compound	space group	system	theory	remark	result	measured
BiGaO₂S	P4mm	-	PBEsol	-	hole effective mass (harmonic mean over directions) 0.689 mₑ; G_VRH 44.53 GPa; Young's modulus (Voigt–Reuss–Hill average) 117.2 GPa; single-crystal elastic constant C11 180.8 GPa; single-crystal elastic constant C12 121.2 GPa	-
Sc₃GaAl₂N₆	Cm	+0.8% uniaxial strain along [001]	BLYP	-	hole effective mass (harmonic mean over directions) 0.640 mₑ	-
WSe2	P-6m2	at 8 GPa	r2SCAN	-	hole effective mass (harmonic mean over directions) 1.028 mₑ	WSe2 (1H monolayer, P63/mmc): hole mass 0.4 m_e (monolayer, doped, scanning SET compressibility)
Rb₂LaReN₄	I4̄	-	MS-B86bl	doubtful	hole effective mass (harmonic mean over directions) 2.595 mₑ	-
Cs2Cu2ZrTe4	C222	-	r2SCAN	-	hole effective mass (harmonic mean over directions) 0.922 mₑ	-
ordered HfS₀.₅Se₁.₅	P3m1	-	r²SCAN+D3(BJ)	-	hole effective mass (harmonic mean over directions) 0.281 mₑ	-
Ca₃Mg₂Li₂P₄	P3̄m1	-	PBEsol	-	hole effective mass (harmonic mean over directions) 0.296 mₑ; G_VRH 43.72 GPa; Young's modulus (Voigt–Reuss–Hill average) 104.2 GPa; single-crystal elastic constant C11 124.3 GPa; single-crystal elastic constant C12 34.02 GPa	-